Calculations on hexagonal Ta2AsP (space group No. 187) with GGA-PBEsol yield a C33 of 414.1 GPa, a C44 of 205.0 GPa, a free-carrier plasma energy averaged over all directions of 1.973 eV, an ab-plane unscreened plasma frequency of 1.692 eV, a c-axis Drude plasma frequency of 2.440 eV and a product of resistivity and electron mean free path, averaged over directions of 56.04 10⁻¹⁶ Ω m².
Calculations on B2 ZnRh with GGA-PBEsol yield an average DOS within approximately ±0.4 eV of the Fermi level of 0.925 states/eV per atom, a Voigt–Reuss–Hill shear modulus of 83.27 GPa, a Young's modulus (Voigt–Reuss–Hill average) of 219.4 GPa, a C11 of 264.3 GPa, a C12 of 168.2 GPa and a C44 of 120.3 GPa.
With mBJ, we obtain for trigonal ZnSiN2 (space group No. 156) (-1% biaxial strain in the (0001) plane) an effective mass of electrons of 0.31 m0.
Calculations on OsO2 (space group P42/mnm) with LDA (remark: without LO-TO splitting) yield a highest-frequency Γ mode without LO–TO splitting of 772 cm^-1. Measurements on it find a highest zone-centre phonon of 725 cm⁻¹ (single crystal, 295 K, Raman).
Calculations on rhombohedral CdCl2 (space group No. 166) (-1.2% biaxial strain in the (0001) plane) with r2SCAN+rVV10 yield a calculated lowest direct bandgap of 4.291 eV. As measured, unstrained CdCl2 (R-3m) has a band gap of 6.4 eV (single crystal, near-normal-incidence reflectance).
Calculations on cubic TiBr2 (space group No. 225) with GGA-PBEsol yield a volume of 23.0 Å³ per atom.
With r²SCAN, we obtain for Nb2AlC MAX phase (space group P63/mmc) an average DOS within approximately ±0.2 eV of the Fermi level of 0.376 states/eV per atom.
Calculations on tetragonal InScN2 (space group No. 115) with WC yield an effective mass of electrons of 0.27 m0.